Calculations on hexagonal close-packed elemental cadmium ((0001)-plane biaxial strain: +2%, cell clamped out of plane) with DFT-PBE yield a computed band gap of 0.00 eV. Experimentally, unstrained Cd (P63/mmc) has a band gap of 0 eV (a metal, no gap).
Calculations on SrSe (strontium monoselenide) [Fm-3m, #225] (at the lattice parameters of SrTe) with HSE06@PBE yield a computed band gap of 2.92 eV. When unstrained SrSe (phase not stated) is measured, the band gap is 3.81 eV (2 K, indirect, X-Γ).
With DFT-r2SCAN, we obtain for PtPdSi2 [P2_1, #4] an average volume per atom of 15.0 Å3/atom.
With DFT-PBEsol, we obtain for WMn2Al [Fm-3m, #225] a magnetization M of 0.24 μ_B/atom.
Calculations on Mn2SSe [P-6m2, #187] (under 4 GPa pressure) with DFT (LDA) yield an average volume per atom of 13.0 Å3/atom.
With EAM (force field), we obtain for AgMo7 [Im-3m, #229] a Hill shear modulus of 108.2 GPa, a VRH Young's modulus of 278.3 GPa, an elastic tensor component C11 of 365.3 GPa, an elastic tensor component C12 of 141.9 GPa, an elastic tensor component C44 of 106.0 GPa and a Poisson's ratio from the Hill-averaged bulk and shear moduli of 0.286.
With MEAM (force field), we obtain for FeCoNi2 [Pmm2, #25] (ε_biax = +1.6% in the (010) plane) a total energy per atom referenced to zero strain of 5.054 meV per atom and a mean in-plane normal stress in the tension-positive convention of 4.387 GPa.
Calculations on Bi3AlO6 [R3, #146] with DFT (LDA) yield an enthalpy of formation of -1.64 eV per atom.
With DFT-PBEsol, we obtain for MgCo6Ge6 [P6/mmm, #191] (ε_biax = +0.5% in the (10-10) plane) an average volume per atom of 12.7 Å3/atom. Experimentally, unstrained MgCo6Ge6 (P6/mmm) has a volume of 13.27 Å³/atom (diffraction).
With PET-OMat-S (machine-learned potential), we obtain for ZrSiC2 [R3m, #160] (ε_biax = +1.5% in the (0001) plane) an average volume per atom of 13.8 Å3/atom.
Calculations on ScAlN2 [P4/mmm, #123] with DFT-PBEsol yield an average volume per atom of 9.9 Å3/atom.
With MACE-MPA-0+D3(BJ) (machine-learned potential), we obtain for HfZrTi2O8 [Pmm2, #25] an average volume per atom of 10.6 Å3/atom.
Calculations on InNbC2 [P6_3mc, #186] (ε_biax = +2.4% in the (11-20) plane) with RPBE yield a computed band gap of 0.51 eV.
Calculations on TaCuRhCo [Pmmm] (at 7.5 GPa) with r²SCAN+rVV10 yield a density of states within about 0.2 eV of the Fermi energy of 0.169 states/eV per atom and a mean Fermi speed of 4.975 10⁵ m/s.
Calculations on Ga3AsSb2 [Imm2] (+5.4% shear strain between [010] and [001]) with DFT-PBEsol yield a total energy per atom referenced to zero strain of 10.27 meV per atom and a τ of 2.293 GPa.
Calculations on anatase HfO2 [I41/amd] with HSE03 yield a computed lowest direct band-gap energy E_dir of 6.139 eV. Experimentally, HfO2 (monoclinic, P21/c) has a smallest direct gap of 5.61 eV (powder, 300 K, diffuse reflectance).